Simulation summary

Mg2HgTe3 (space group I-4m2) by DFT (r2SCAN) -> calculated band gap E$_{g}$ 1.46 eV
Nd3NSe3 (space group Pnma) by r2SCAN+rVV10 (remark: 4f levels left out) -> calculated band gap E$_{g}$ 1.29 eV
Cu$_{3}$AsSe$_{2}$S$_{2}$ (space group C2, #5) by r2SCANh -> calculated band gap E$_{g}$ 0.44 eV
YK$_{3}$Si$_{2}$O$_{7}$ (space group P6$_{3}$/mcm, #193) by hybrid DFT (HSE06) -> calculated band gap E$_{g}$ 5.33 eV
Fe$_{15}$ReP$_{64}$ (space group C2, #5) by hybrid DFT (HSE06) -> calculated band gap E$_{g}$ 1.01 eV
ZnLi$_{2}$SiS$_{4}$ (space group I$\bar{4}$, #82) by hybrid DFT (HSE06) -> calculated band gap E$_{g}$ 4.45 eV [measured: ZnLi2SiS4 (orthorhombic): band gap = 3.9 eV]
Os2Si3 (space group P-4c2) by hybrid DFT (HSE06) -> calculated band gap E$_{g}$ 1.26 eV [measured: Os2Si3 (Pbcn): band gap = 2.3 eV (direct, approximate)]
Ti$_{12}$Pb$_{7}$SrO$_{32}$ (space group Cm, #8) by HSE06+D3 -> calculated band gap E$_{g}$ 2.91 eV
Rb16Li7AgAl8H48 (space group C2/m) by r2SCANh -> calculated band gap E$_{g}$ 3.14 eV
BaSiP$_{2}$O$_{8}$ (space group C2/m, #12) by DD-r2SCANH with spin-orbit coupling -> calculated band gap E$_{g}$ 9.62 eV
Cd4OS3 (space group Pmn21) by evGW0 -> calculated band gap E$_{g}$ 2.08 eV
calcium orthoplumbate (Ca$_{2}$PbO$_{4}$) (space group Pbam, #55) by hybrid DFT (HSE06) -> calculated band gap E$_{g}$ 2.78 eV [measured: optical gap = 2.94 eV (from a Tauc plot, at an unstated temperature, by diffuse reflectance, on a powder)]